First-principles data

[MS2] Si2GeSn [P3m1], neutral Si-on-Sn antisite, 36-atom cell: density of electronic states g(E) within roughly 0.4 eV on either side of the Fermi level = 0.029 states/eV per atom
[PBE] GaAl2 [I4/mmm], (001) surface, 17.6 Å film: density of electronic states g(E) within roughly 0.2 eV on either side of the Fermi level = 0.403 states/eV per atom
[PBEsol] monoclinic Sn4Pb2Se3Te3 [P2/m], Bi_Sn defect (site 2 of 2), 1/8 substitution: ΔE_sub = 0.63 eV
[PBE] Ti2Co4AgAl [Cmmm], (100) surface, 12.1 Å film: density of electronic states g(E) within roughly 0.2 eV on either side of the Fermi level = 0.606 states/eV per atom
[PBEsol] BaZrGe2 [Pmn21] (remark: doubtful: it includes the strain energy of another functional's geometry): ΔHf = -0.63 eV/atom
[r2SCAN] rhombohedral Ga2InAlO6 [R3], Ge_Ga defect (site 1 of 2), 1/8 substitution: a-axis lattice constant = 5.085 Å, lattice constant c = 13.66 Å, average distance from the dopant site to its 6 nearest neighbors = 1.993 Å, relative change in volume per atom = 1.166 %
[PBE] tetragonal NbTa2C3 [I4/mmm], neutral C_i defect, 30 atoms per supercell, pure elements as reference: energy of formation = 5.18 eV
[PBEsol] tetragonal Ga2PAs [P-4m2]: ΔHf = -0.35 eV/atom
[r2SCAN] ZnCuO2, (110)-cut slab, ~8 Å slab cut parallel to {110} of the tetragonal parent structure, with Pb occupying the outermost Cu sites: electron affinity (EA) = 4.42 eV
[LDA] InGa2P3 [I-4m2], (100) surface, 7.9 Å film (remark: doubtful: it includes the strain energy of another functional's geometry): surface energy per unit area = 0.88 J/m^2
[LDA] tetragonal tungsten digermanide (WGe2) [I4/mmm], neutral B_i defect, 27-site supercell: density of electronic states g(E) within roughly 0.4 eV on either side of the Fermi level = 0.276 states/eV per atom
[PET-OMat-S (machine-learned potential)] triclinic Zn2CdMgO4 [P1], neutral V_Zn defect (site 1 of 2), 32 atoms per supercell, pure elements as reference: energy of formation = 5.65 eV
[r2SCAN] orthorhombic AuCsO [Cmcm]: V/N = 30.8 Å^3/atom; vs experiment: AuCsO (I4/mmm): volume 26.54 Å³/atom (diffraction)
[RPBE] Ge3Si3N8 [P-6], neutral Ge vacancy, 28-atom cell (remark: doubtful: the moment doesn't fit the electron count, so bands are partly filled on this k-mesh): total magnetic moment per cell = 3.185 μ_B, largest single-site spin moment (m_max) = 0.514 μ_B
[LDA] IrPtGe2 [Pmn21]: ΔHf = -0.47 eV/atom
[r2SCAN+rVV10] rhombohedral AlInPSb [R3m]: density of electronic states g(E) within roughly 0.4 eV on either side of the Fermi level = 0.068 states/eV per atom
[PBEsol] orthorhombic TiZrN(100) surface [Pmn2_1], 6.4 Å slab: computed band gap = 0.00 eV
[r2SCAN] MoAl5 [P6322], (10-10) surface, 4.2 Å film: workfunction = 4.48 eV
[PW91] Ru3Al2Si [P-3m1]: computed band gap = 0.00 eV
[rev-vdW-DF2] litharge (lead(II) oxide), 2D slab, 2-layer: ionization potential = 4.52 eV
[PBE] orthorhombic lithium iron(II) chloride (Li2FeCl4) [Cmmm]: largest single-site spin moment (m_max) = 3.567 μ_B
[PET-OMat-S (machine-learned potential)] trigonal Al2GaSb3 [P3m1], Sn_Al defect (site 1 of 2), 1/8 substitution: ΔE_sub = 0.64 eV
[r2SCAN] monoclinic TiZrGe2Si2(100) surface [C2], 4.4 Å slab: surface energy per unit area = 1.26 J/m^2
[r2SCAN+SOC] tetragonal In4CuAg [I422], neutral Ag_Cu defect, 24-site supercell: density of electronic states g(E) within roughly 0.4 eV on either side of the Fermi level = 0.351 states/eV per atom